Q: What does DFT (r2SCAN) give for Na2FeO3 (C2)?
A: The cell volume per atom is 10.6 Å³ per atom.

Task: estimate the DFT (r2SCAN) result for C₈La (Fddd).
Answer: enthalpy of formation -0.08 eV atom⁻¹

Q: What does DFT (r2SCAN) give for EuTaO4 (C2/c)?
A: The enthalpy of formation is -3.25 eV atom⁻¹.

Q: What does r2SCAN+rVV10 give for orthorhombic perovskite F₃HgK?
A: The cell volume per atom is 16.9 Å³ per atom.
Measurements on F3HgK (Cmmm) find a volume of 17.15 Å³/atom (diffraction).

Task: estimate the r2SCAN+U result for PuVO4 (I41/amd).
Answer: calculated density 6.97 g/cc and energy above the convex hull of competing phases 15 meV/atom

Task: estimate the r2SCAN+U result for Cr₂Fe₄O₁₁Sr₂ (C2).
Answer: calculated density 4.45 g/cc and energy above the convex hull of competing phases 31 meV/atom

Task: estimate the HSEsol result for NaAlPoTe (I212121).
Answer: calculated minimum vertical gap between the valence and conduction bands 2.35 eV and calculated density 4.69 g/cc

Task: estimate the DFT-PBE result for CuGaBr4 (I-4).
Answer: cell volume per atom 33.5 Å³ per atom

Q: What does r2SCAN+rVV10 give for FeGa₂O₄ (I4₁/amd)?
A: The calculated band gap is 0.14 eV.

Task: estimate the DFT (r2SCAN) result for B₄Co₂Ta (P4₂/nmc).
Answer: enthalpy of formation -0.46 eV atom⁻¹

Q: What does DFT-PBE give for DyInPt₄ (F-43m)?
A: The cell volume per atom is 18.6 Å³ per atom.

Q: What does r2SCAN+rVV10 give for ordered TiSe₀.₅S₁.₅ (P3m1)?
A: The enthalpy of formation is -1.46 eV atom⁻¹.

Q: What does DFT (r2SCAN) give for BBeFe₄ (I422)?
A: The magnetic moment is 1.64 Bohr magnetons per atom.

Task: estimate the r2SCAN+U result for scheelite-type CrO₄Tb (remark: 4f moments left out; the magnetic order is undecided).
Answer: maximum on-site magnetic moment 0.80 Bohr magnetons, magnetization 0.00 T and lowest energy among non-FM spin configurations, referenced to FM 0.0 meV per magnetic atom
Experiment gives it an ordered moment of 8.97 μB (for Tb, at 2 K, by neutron diffraction, on a powder).

Task: estimate the DFT-PBE result for RbCdAuS2 (Pcca).
Answer: calculated minimum vertical gap between the valence and conduction bands 2.27 eV

Q: What does r2SCAN+rVV10 give for α-O₂Pb (Pbcn)?
A: The calculated band gap is 0.00 eV.
In the lab, O2Pb (β, P42/mnm) shows an optical gap of 1.7 eV.

Q: What does DFT-PBEsol give for Al₁₆Mg₁₂Zr (I-43m)?
A: The cell volume per atom is 19.1 Å³ per atom.

Q: What does DFT (r2SCAN) give for Ir₄Mn₄P (P4/nmm)?
A: The magnetic moment is 0.00 Bohr magnetons per atom.

Q: What does hybrid DFT (HSE06) give for LaMnOP (P4/nmm)?
A: The calculated minimum vertical gap between the valence and conduction bands is 1.86 eV and the calculated density is 5.38 g/cc.
When it is measured, the band gap is 1.0 eV (295 K, infrared transmission).

Q: What does PBE0 give for F₆HfRa (Fm-3m)?
A: The magnetic moment is 0.00 Bohr magnetons per atom.

Task: estimate the DFT-PBE result for Ba2MnSbO6 (I4/mmm).
Answer: maximum on-site magnetic moment 3.15 Bohr magnetons, magnetization 0.34 T, abs(P(EF)) 100 % and lowest energy among non-FM spin configurations, referenced to FM 11 meV per magnetic atom

Task: estimate the r2SCAN+D4 result for Sb₆Se₂Te₇ (P-3m1).
Answer: enthalpy of formation -0.15 eV atom⁻¹

Q: What does DFT-PBE give for Cu₄Ir₅Zn (P4/n)?
A: The cell volume per atom is 13.6 Å³ per atom.

Q: What does DFT (r2SCAN) give for EuGa₆Sr₂ (P6/mmm)?
A: The maximum on-site magnetic moment is 6.86 Bohr magnetons, the magnetization is 0.36 T, the abs(P(EF)) is 26 % and the lowest energy among non-FM spin configurations, referenced to FM is 8 meV per magnetic atom.

Task: estimate the DFT (r2SCAN) result for AsFe₄ (R-3m).
Answer: magnetic moment 2.10 Bohr magnetons per atom

Task: estimate the DFT (r2SCAN) result for Li₃O₄RbSi (P-1).
Answer: cell volume per atom 11.9 Å³ per atom

Q: What does r2SCAN+rVV10 give for Br₆PoRb₂ (C2/m) (non-spin-polarized)?
A: The calculated density is 4.52 g/cc and the energy of cohesion is 2.71 eV atom⁻¹.

Task: estimate the r2SCAN+rVV10 result for I₈MoNb (Ccc2).
Answer: magnetic moment 0.30 Bohr magnetons per atom

Q: What does hybrid DFT (HSE06) give for O₄SbYb (Cmmm)?
A: The magnetic moment is 0.17 Bohr magnetons per atom.

Task: estimate the DFT-PBEsol result for CCl₂O₃Tl₄ (Amm2).
Answer: cell volume per atom 22.3 Å³ per atom

Task: estimate the hybrid DFT (HSE06) result for F₆Li₂Pb (P-31m).
Answer: calculated minimum vertical gap between the valence and conduction bands 5.65 eV, calculated density 5.40 g/cc and energy above the convex hull of competing phases -39 meV/atom

Q: What does DFT (r2SCAN) give for Al₄LaRhSi₂ (P4/mmm)?
A: The G-modulus is 57 GPa and the elastic modulus (E) is 144 GPa.